DFT results

Crystal & Space group & System & Theory & Remark & Result & measured \\
\hline
sodium lithium rhodium oxide (Na2LiRh3O6) & C2/m & (010) slab, 4.7 Å thin film & DFT-PBE & - & surface energy σ 1.59 J m⁻² & - \\
CaH2O2 & P-3m1 & sheet, 4 layers & optB86b-vdW & - & IP 4.92 eV & - \\
3R-S2W & - & 2D form, layer count 3 & PBE0@PBE & - & computed bandgap energy 2.30 eV & S2W (R3m): optical gap = 2.0 eV (nanostructure, 1 layer, 295 K, photoluminescence) \\
Sn6Ge3Si5 & P1 & neutral Sn vacancy (site 6 of 6), 28-atom cell & DFT (LDA) & - & D(E) averaged from about 0.4 eV below to about 0.4 eV above EF 0.259 states/eV per atom & - \\
ClI2K3 & P-3m1 & S_I center, on 1 of 8 sublattice sites & hybrid DFT (HSE06) & doubtful: the cells may be in different spin or electronic states, so their differences needn't come from the stated change & computed largest gap near EF 2.979 eV & - \\
hafnium titanium nitride (Hf3Ti2N5) & Immm & - & DFT-PBEsol & - & D(E) averaged from about 0.4 eV below to about 0.4 eV above EF 0.406 states/eV per atom & - \\
Fe-Co-Pd-Ni compound FeCo3PdNi3 & P4mm & - & AM05 & - & D(E) averaged from about 0.4 eV below to about 0.4 eV above EF 1.144 states/eV per atom; degree of spin polarisation around EF -64.81 %; maximum site-projected spin moment 2.739 Bohr magnetons & - \\
Hf3S4Se2 & P-3m1 & neutral H_i center, 36-atom host supercell & PBE+D3(BJ) & - & maximum atomic displacement in the host lattice 0.108 Å & - \\
aluminum chloride (AlCl3) & C2/m & 2D form, 1-layer-thick film & PBE+rVV10L & - & IP 7.89 eV & - \\
Ta-Co compound TaCo3 & R-3m & (0001) slab, 16.4 Å thin film & DFT-PBEsol & - & D(E) averaged from about 0.2 eV below to about 0.2 eV above EF 0.998 states/eV per atom; degree of spin polarisation around EF -22.75 %; maximum site-projected spin moment 1.003 Bohr magnetons & - \\
Fe & - & (001)-oriented slab, thickness ~9 Å, Cu replacing the outermost Fe atoms & DFT-PBE & - & D(E) averaged from about 0.2 eV below to about 0.2 eV above EF 0.937 states/eV per atom; degree of spin polarisation around EF -48.04 %; maximum site-projected spin moment 2.481 Bohr magnetons & - \\
scandium gallium aluminum nitride (ScGa2AlN4) & P-42m & neutral Al_Sc center, relative to the pure elements, supercell of 32 atoms & vdW-DF-cx & doubtful: it includes the strain energy of another functional's geometry & defect formation energy 0.03 eV & - \\
zirconium titanium nitride (ZrTi2N3) & I4/mmm & Hf_Zr center, on 1 of 5 sublattice sites & optB88-vdW & - & D(E) averaged from about 0.4 eV below to about 0.4 eV above EF 0.396 states/eV per atom & - \\
hexagonal perovskite Cl3CsMg(11-20) slab & - & 11.2 Å thin film & HSE06@PBE & - & electron affinity 1.94 eV & - \\
C2Pb3Si & - & neutral Pb_Si center in a sheet, 24-atom host supercell & RPBE & - & D(E) averaged from about 0.4 eV below to about 0.4 eV above EF 0.327 states/eV per atom & - \\
Ge3Si12P & P1 & far pair & DFT (LDA) & - & computed energy gap between occupied and unoccupied states 0.000 eV & - \\
GeS3Se3Sn2 & P31m & - & PBE+D3(BJ) & doubtful & mean electronic dielectric constant ε∞ 10.96; long-wavelength index of refraction (isotropic average) 3.310 & - \\
In8S2Se3Te3 & P3m1 & - & PBE+D3 & - & computed energy gap between occupied and unoccupied states 0.167 eV & - \\
zircon-type ScPO4 & I41/amd & - & hybrid DFT (HSE06) & - & computed bandgap energy 6.79 eV & optical gap = 7.0 eV (single crystal, excitonic) \\
CGe4Si3(010) slab & Cm & 7.5 Å thin film & DFT-PBEsol & - & D(E) averaged from about 0.2 eV below to about 0.2 eV above EF 0.134 states/eV per atom & - \\
Al4PAs3 & Amm2 & - & DFT (LDA) & - & mh* (harmonic average over directions) 0.260 m0; arithmetic mean of the Voigt and Reuss shear moduli 44.41 GPa; Young's modulus E in the Hill approximation 111.9 GPa; highest Γ-point phonon frequency of the simulation cell 407.8 1/cm; Poisson's ratio (Hill) 0.260; Vickers hardness (empirical model) 6.705 GPa & - \\
Ag2Cd & Immm & (001) surface, 9.0 Å film & optB88-vdW & - & D(E) averaged from about 0.2 eV below to about 0.2 eV above EF 0.273 states/eV per atom & - \\
CuPt-ordered AsGa2P(11-20) slab & R3m & 7.8 Å thin film & PBE0@PBE & - & computed minimum direct band gap 2.978 eV & GaP0.5As0.5 (alloy, F-43m): smallest direct gap = 2.04 eV (polycrystal, 1e+17 carriers per cm³, 300 K, electroreflectance) \\
molybdenum selenide (MoSe2) & - & P_Se center in a sheet, 4.17% P doping & DFT-PBEsol & doubtful: the moment doesn't fit the electron count, so bands are partly filled on this k-mesh & computed largest gap near EF 1.491 eV; computed energy gap between occupied and unoccupied states 0.000 eV & - \\
magnesium zinc oxide (Mg3ZnO4) & P-43m & - & DFT-PBE & doubtful: it includes the strain energy of another functional's geometry & ΔH_mix relative to ZnO (F-43m) and MgO (F-43m) -9.977 meV per atom & - \\
barium lanthanum aluminum silicide (BaLaAl2Si2) & P6/mmm & neutral V_Al center, 36-atom host supercell & DFT-PBEsol & - & mean outward relaxation of the nearest neighbours around the defect -0.173 Å; maximum atomic displacement in the host lattice 0.176 Å & - \\
Ag-Cd compound Ag3Cd & Pnnm & - & DFT-PBEsol & - & average volume per atom 17.3 A^3/atom & - \\
TaNbC2 & P-6m2 & (11-20) surface, 7.4 Å film & DFT (LDA) & - & D(E) averaged from about 0.2 eV below to about 0.2 eV above EF 0.539 states/eV per atom & - \\
MoTe2 & P21/m & sheet, 1 layer & PBE+D3(BJ) & doubtful & D(E) averaged from about 0.2 eV below to about 0.2 eV above EF 0.255 states/eV per atom & - \\
CMo2N3Ti2 & Imm2 & - & DFT-PBEsol & - & unit-cell edge length a 2.867 Å; lattice constant b 11.02 Å; unit cell dimension c 4.967 Å; calculated density 7.229 g/cm^3; mean NN distance 2.121 Å; separation of the closest pair of atoms 2.106 Å & - \\
sodium zinc tin oxide (Na2ZnSnO4) & C2/m & - & SevenNet-0 (machine-learned potential) & - & ΔHf -1.66 eV/atom & - \\
AsBrCd2(11-20) slab & P3m1 & 8.3 Å thin film & DFT-PBEsol & - & IP 4.91 eV & - \\